DFT results

hexagonal B₄N₃Sb (#187)
functional: r2SCAN+D3(BJ)
E_f: 1.18 eV atom⁻¹

rhombohedral NbSTe (#160)
functional: DFT (LDA)
density of electronic states g(E) within roughly 0.2 eV on either side of the Fermi level: 0.974 states/eV per atom
average electron speed at the Fermi level: 2.193 10⁵ m/s

tetragonal CrAu₄ (#87), ε_[100] = -0.5%, uniaxial
functional: MACE-MPA-0 (machine-learned potential)
strain energy per atom: 0.098 meV/atom
stress along the uniaxial loading direction (positive for tension): -0.358 GPa

In6TeS2Se3, sheet, -1.2% biaxial strain in its plane
functional: DFT (PBE)
remark: doubtful
ionization energy: 5.93 eV

cubic MgCu₃O₄ (#215)
functional: DFT (LDA)
density of electronic states g(E) within roughly 0.2 eV on either side of the Fermi level: 1.031 states/eV per atom
max. atomic spin moment ms: 0.000 μB

LaSc2FeO6 (R32)
functional: DFT (PBE)
total magnetic moment per atom: 0.50 μB/atom

tetragonal ordered In₀.₅Al₀.₅P (#115), ε_[110] = -1%, uniaxial
functional: DFT (PBE)
lowest ω_opt(Γ) (< 0 if imaginary): 100.6 cm^-1

trigonal GeSiCSn (#156)
functional: DFT (r2SCAN)
density of electronic states g(E) within roughly 0.4 eV on either side of the Fermi level: 0.280 states/eV per atom

Zn3Ge3As4F4 (Imm2)
functional: SevenNet-l3i5 (machine-learned potential)
remark: doubtful: it relaxed to a cell whose proportions differ from the given one's by over 8%
E_f: -0.75 eV atom⁻¹

rhombohedral ordered Zr₀.₄Ti₀.₆N (#166), +0.5% (0001) biaxial strain
functional: DFT (PBE)
density of electronic states g(E) within roughly 0.2 eV on either side of the Fermi level: 0.410 states/eV per atom
strain energy per atom: 0.673 meV/atom
mean in-plane stress (negative in compression): 2.213 GPa

trigonal In₂Ga₄NSb₅ (#156)
functional: DFT (LDA)
mean atomic volume: 26.9 Å3/atom

NaVO2 (C2/m), -1% biaxial strain in the (001) plane
functional: DFT (PBEsol)
density of electronic states g(E) within roughly 0.4 eV on either side of the Fermi level: 0.531 states/eV per atom
max. atomic spin moment ms: 1.435 μB
strain energy per atom: 1.884 meV/atom
mean in-plane stress (negative in compression): -2.716 GPa
measured: unstrained NaVO2 (C2/m): ordered moment = 0.98 μB (powder, for V)

monoclinic Pd₃CoB₄ (#6)
functional: DFT (r2SCAN)
density of electronic states g(E) within roughly 0.2 eV on either side of the Fermi level: 0.397 states/eV per atom

trigonal LuAgZnP₂ (#156)
functional: DFT (PBEsol)
Debye characteristic temperature from elastic data: 311.5 K

orthorhombic RbNaMnO₂ (#66)
functional: PBE+U
mean atomic volume: 17.2 Å3/atom

tetragonal ordered Hf₀.₅Zr₀.₅O₂ (#119)
functional: MACE-MPA-0 (machine-learned potential)
mean atomic volume: 14.6 Å3/atom

orthorhombic PbHg₄S₅ (#44), +2% (100) biaxial strain
functional: DFT (PBE)
mean atomic volume: 29.2 Å3/atom

rock-salt VC (Fm-3m)
functional: GFN1-xTB (tight binding)
G_VRH: 113.8 GPa
E_VRH: 289.9 GPa
elastic stiffness c11: 401.3 GPa
elastic stiffness c12: 118.8 GPa
elastic stiffness c44: 98.50 GPa
isotropic Poisson ratio (VRH): 0.273
measured: shear modulus = 157 GPa (298 K), Young's modulus = 434 GPa (ceramic, 298 K, self-bonded sintered compact), Poisson's ratio = 0.22 (298 K)

Rb2Te (P63/mmc), at 6 GPa
functional: DFT (LDA)
conduction-band effective mass: 0.25 m0

hexagonal ordered Ta₀.₅Nb₀.₅N (#189), [11̄00], [0001] shear strain component = +3%
functional: DFT (PBE)
⟨dNN⟩: 2.208 angstrom
min. N–1NN distance: 2.207 angstrom
longest N–neighbour distance in the first coordination sphere: 2.268 angstrom

trigonal GaAlAsSb (#156), +1.6% (0001) biaxial strain
functional: DFT (r2SCAN)
lowest ω_opt(Γ) (< 0 if imaginary): 56.62 cm^-1

rutile SnO2 (P42/mnm), +2.4% biaxial strain in the (110) plane
functional: DFT (PBE)
cell length a: 4.871 angstrom
lattice parameter c: 3.320 angstrom
theoretical density: 6.357 g/cm³
⟨dNN⟩: 2.108 angstrom
min. O–1NN distance: 2.087 angstrom
longest O–neighbour distance in the first coordination sphere: 2.151 angstrom
measured: unstrained SnO2 (P42/mnm): density = 6.95 g/cm³ (298 K); unstrained SnO2 (tetragonal, P42/mnm): a = 4.737, c = 3.186 Å

orthorhombic Pt₅PdGe₂Si (#38), +2.4% (001) biaxial strain
functional: r2SCAN+rVV10
theoretical band gap: 0.00 eV

trigonal NbWSSe₃ (#156)
functional: r2SCAN+rVV10
density of electronic states g(E) within roughly 0.2 eV on either side of the Fermi level: 0.429 states/eV per atom

W2Mo2S3Te5 (Pm)
functional: optB88-vdW
remark: doubtful: it includes the strain energy of another functional's geometry
E_f: -0.38 eV atom⁻¹

tetragonal MgGeO₂ (#99), at 3 GPa
functional: GLLB-SC
theoretical Eg^dir: 3.157 eV

rhombohedral SnTi₅N₈ (#166)
functional: DFT (PBE)
hole effective mass mh* harmonically averaged over directions: 0.593 m0

zinc blende indium antimonide (#216), ε_[111] = +2.4%, uniaxial
functional: rev-vdW-DF2
strain energy per atom: 3.769 meV/atom
stress along the uniaxial loading direction (positive for tension): 1.400 GPa

cubic LaFeTe₃ (#221)
functional: SCAN
density of electronic states g(E) within roughly 0.2 eV on either side of the Fermi level: 1.204 states/eV per atom
spin polarization P close to the Fermi level: -62.48 %
max. atomic spin moment ms: 2.955 μB

Cd2AsCl (P3m1), +1% uniaxial strain along [0001]
functional: PW91
theoretical band gap: 0.00 eV

rhombohedral Hf₃NbN₄ (#166)
functional: revTPSS
density of electronic states g(E) within roughly 0.2 eV on either side of the Fermi level: 0.339 states/eV per atom

TmLa (P-6m2), +1.12% shear strain between [1-100] and [11-20]
functional: DFT (PBE)
density of electronic states g(E) within roughly 0.2 eV on either side of the Fermi level: 4.578 states/eV per atom
average electron speed at the Fermi level: 0.886 10⁵ m/s
spin polarization P close to the Fermi level: -70.06 %
max. atomic spin moment ms: 1.255 μB
strain energy per atom: 0.207 meV/atom
shear stress τ: 0.129 GPa